First-principles data

| Formula | Space group | System | measured | Functional | Remark | Result |
|---|---|---|---|---|---|---|
| Cu16Y7LiO32 | P2 | - | - | HSE06 | - | calculated band gap 1.5 eV |
| MnZnO2 | Pna21 | - | - | r2SCAN | - | calculated E_g (direct) 0.77 eV |
| AlMgBO4 | P21/m | - | AlMgBO4 (Pnma): volume = 8.66 Å³/atom (diffraction) | PBE0 | - | average volume per atom 9 Å³ per atom |
| SrCu2Al2 | I4/mmm | - | - | r2SCAN | - | shear modulus G 36 GPa; Young's modulus (Y) 92 GPa |
| Y2PbF8 | C2/m | - | - | HSE06 | - | calculated band gap 7.3 eV |
| Pb3Mg2Se5 | R-3m | - | - | HSE06 | - | calculated band gap 0.8 eV |
| spinel MoAg2O4 | - | - | volume = 14.45 Å³/atom (298 K, diffraction) | r²SCAN+U | - | average volume per atom 14 Å³ per atom |
| Cd3Cs2S4 | Ccce | - | - | r²SCAN+rVV10 | - | crystallographic density D_x 4.65 g/cm3; decomposition energy (negative if stable) -39 meV atom⁻¹; atomisation energy per atom 3.05 eV atom⁻¹ |
| WMoSe4 | Cmc21 | - | Mo0.5W0.5Se2 (monolayer, P63/mmc): optical gap = 1.63 eV (monolayer, 12 K, photoluminescence); WMoSe4 (alloy, P63/mmc): smallest direct gap = 1.6 eV (80 K, reflectance) | HSE06 | - | calculated E_g (direct) 1.89 eV; calculated band gap including spin-orbit coupling 1.64 eV |
| Ni4Fe5 | I4/mmm | - | - | r2SCAN | - | crystallographic density D_x 8.37 g/cm3; decomposition energy (negative if stable) 43 meV atom⁻¹; atomisation energy per atom 4.71 eV atom⁻¹; D(E_F) 0.43 per eV per atom |
| V2BeO6 | C2 | - | - | r²SCAN+U | - | specific capacity Q at full Li insertion 125 mAh/g |
| ordered Li4Ba1.5Ca1.5Si2N6 | C2 | - | - | r²SCAN+rVV10 | - | crystallographic density D_x 3.96 g/cm3; decomposition energy (negative if stable) 23 meV atom⁻¹; atomisation energy per atom 4.54 eV atom⁻¹ |
| Sn2Zr | P6222 | - | - | HSE06 | - | average volume per atom 23 Å³ per atom |
| Hf29MnN40 | Cm | - | - | r2SCAN | - | bulk modulus K 204 GPa |
| In2BaTe4 | Cccm | - | - | r²SCAN+rVV10 | - | decomposition energy (negative if stable) 21 meV atom⁻¹ |
| Ni2CuSb2 | P-6m2 | - | - | r2SCAN | - | net magnetic moment μ 0.0 μ_B/atom |
| In2Pt2Sc | Pmmn | (101) surface | - | the study of adsorption in HSE06 (starting from r²SCAN's structures) | - | H adsorption energy (HSE06) -0.51 eV; S adsorption energy (HSE06) -1.67 eV; HSE06 adsorption energy difference ΔE_H* − ΔE_S* 1.17 eV |
| K2BiS2 | P-1 | neutral Bi vacancy, Bi-rich | - | r²SCAN+rVV10 | - | formation enthalpy 1.5 eV |
| Be4CdTe5 | Imm2 | - | - | r²SCAN+rVV10 | - | bulk modulus K 56 GPa |
| ZnLaCaBaO4F | Fmmm | - | - | PBE0 | - | formation energy per atom -2.9 eV atom⁻¹ |
| W3TiC4 | R3m | - | - | r2SCAN | - | net magnetic moment μ 0.0 μ_B/atom |
| Ti3Ta2Re4Pd | P4/mmm | - | - | r2SCAN | - | shear modulus G 111 GPa; Young's modulus (Y) 288 GPa |
| Rb4U5O15 | P4/mmm | - | - | r2SCAN | - | crystallographic density D_x 7.39 g/cm3; decomposition energy (negative if stable) 19 meV atom⁻¹; atomisation energy per atom 6.22 eV atom⁻¹ |
| post-perovskite MgGeO3 | Cmcm | - | MgGeO3 (ilmenite, R-3): density = 4.97 g/cm³ | r2SCAN | - | crystallographic density D_x 5.29 g/cm3; decomposition energy (negative if stable) 135 meV atom⁻¹; atomisation energy per atom 5.01 eV atom⁻¹ |
| Ruddlesden-Popper Sr2TiO4 | I4/mmm | - | - | HSE06 | - | HSE06 conduction-band complexity factor 4.9; HSE06 conduction-band effective mass in the light-mass direction 0.42 m_e; min[E_CB2(k) − E_CB1(k)] for k near the CBM (HSE06) 0.84 eV; assured electron complexity factor (HSE06) 3.4; assured m*_DOS,e (HSE06) 1.38 m_e; smallest vertical energy difference, up to 5 eV, between the electron band and the next band near the conduction band edge in HSE06 0.84 eV |
| Dy6Ni16Si7 | Fm-3m | - | - | PBEsol | - | crystallographic density D_x 8.96 g/cm3; D(E_F) 0.73 per eV per atom |
| Cu5Ni2Co2C | P3m1 | - | - | r2SCAN | the magnetic order is undecided | max. atomic moment 1.98 μB; μ_0M_s 0.54 T; modulus of the electron spin polarization P(E_F) 49 %; E(lowest non-FM order) − E(FM) 0.0 meV per magnetic atom |
| V3O7 | P21/c | - | V3O7 (C2/c): formation enthalpy = -2327.9 kJ/mol (298 K) | r²SCAN+D4 | - | formation energy per atom -2.5 eV atom⁻¹ |
| Cs2I | P42/mnm | - | - | r2SCAN | - | average volume per atom 80 Å³ per atom |
| Al4SiC4 | Pnnm | - | - | r2SCAN | - | decomposition energy (negative if stable) 34 meV atom⁻¹ |
| TiGeO4 | Cmcm | - | - | r2SCAN | - | shear modulus G 65 GPa; Young's modulus (Y) 162 GPa |
| Ta4Zr3Ba8O24 | I4/mmm | - | - | r2SCAN | - | net magnetic moment μ 0.0 μ_B/atom |